compound & symmetry & case & theory & remark & top zone-centre optical mode [cm⁻¹] & expt. \\
\hline
Ba3Al2HfO8 & Cm & - & SevenNet-0 (machine-learned potential) & without LO-TO splitting & 732 & - \\
SnGeS2 & Pm & - & PBEsol & without LO-TO splitting & 268 & - \\
ScAl3O6 & R3 & - & PBEsol & without LO-TO splitting & 708 & - \\
PbSnSeTe & R3m & - & PBEsol & without LO-TO splitting & 122 & - \\
rocksalt strontium monotelluride & - & +1.6% biaxial strain in (001), no Poisson relaxation & LDA & without LO-TO splitting & 128 & - \\
magnesium selenide & P63mc & - & PBE & without LO-TO splitting & 321 & - \\
TaNb2VO10 & Pm & - & PET-OMat-S+D3(BJ) (machine-learned potential) & without LO-TO splitting & 973 & - \\
Ga5SbP4As2 & Cm & - & GFN1-xTB (tight binding) & without LO-TO splitting & 356 & - \\
Ag3Zn3CdSn & Pmm2 & - & SevenNet-0 (machine-learned potential) & without LO-TO splitting & 175 & - \\
ordered Si0.5Ge0.5 & P21/m & - & r2SCAN & without LO-TO splitting & 493 & Si0.5Ge0.5 (diamond-type random alloy, Fd-3m): highest zone-centre phonon 490 cm⁻¹ (film, 300 K, Raman scattering) \\
trigonal tellurium & P3121 & -4.5% strain along the [1-100] axis, no transverse cell relaxation & PBEsol+D4 & without LO-TO splitting & 132 & unstrained Te (P3221): highest zone-centre phonon 141 cm⁻¹ (Raman at room temperature) \\
α-tin(II) oxide & - & +3.6% biaxial strain in (001), no Poisson relaxation & PBE+D3(BJ) & without LO-TO splitting & 386 & - \\
Li5AgO2S & P4/mmm & - & PBEsol & without LO-TO splitting & 607 & - \\
Ni4GeS8 & F-43m & - & PET-OMat-S (machine-learned potential) & without LO-TO splitting & 322 & - \\
GeTiO3 & Pm-3m & - & SevenNet-l3i5 (machine-learned potential) & without LO-TO splitting & 556 & - \\
Pb2CaFeO4 & Pmmm & - & SevenNet-0 (machine-learned potential) & without LO-TO splitting & 532 & - \\
lanthanum lutetium oxide & P3m1 & - & PBE & without LO-TO splitting & 512 & - \\
Co3Pt2Ni3 & Pm & - & SevenNet-0 (machine-learned potential) & without LO-TO splitting & 280 & - \\
ordered In0.25Ga0.75Se & P3m1 & +2.4% uniaxial strain parallel to [11-20] & PBE+D3(BJ) & without LO-TO splitting & 293 & - \\
Cr2Tl & I4/mmm & +1.5% uniaxial strain along [001], other dimensions held & PBE & without LO-TO splitting & 321 & - \\
Y2Sc4InN7 & R3m & - & PET-MAD-S 1.6 (machine-learned potential) & without LO-TO splitting & 633 & - \\
Zn4SnGeSi2N8 & P1 & - & PET-OMat-S (machine-learned potential) & without LO-TO splitting & 822 & - \\
Pb3ZrTi2O9 & Cmmm & - & PBEsol & without LO-TO splitting & 797 & - \\
fluorite-type cobalt disilicide & Fm-3m & +1.5% biaxial strain parallel to (001) & GFN1-xTB (tight binding) & without LO-TO splitting & 333 & - \\